Calculated properties

Crystal & Theory & Bulk modulus B$_0$ [GPa] & lab value \\
\hline
antifluorite SnMg$_2$ & LDA & 50 & bulk modulus = 41.3 GPa (single crystal, from measured single-crystal elastic constants) \\